Within SevenNet-0 (machine-learned potential), HfTiZr2O8 (C222, #21) is found to have an average volume per atom of 14.0 A^3/atom.

Experimentally, LaAlO3 (R-3c) has a volume of 10.85 Å³/atom (diffraction). rhombohedral LaAlO3 was studied in PBE, where its average volume per atom equals 11.2 A^3/atom.

Hf2ZrS6 (C2/m, #12) was studied in PBE+D3(BJ), where its average volume per atom equals 21.7 A^3/atom.

Measurements on HoBi (Fm-3m) find a volume of 30.20 Å³/atom (diffraction). HoBi (Fm-3m, #225) was studied in PET-OMat-S (machine-learned potential), where its average volume per atom equals 31.4 A^3/atom.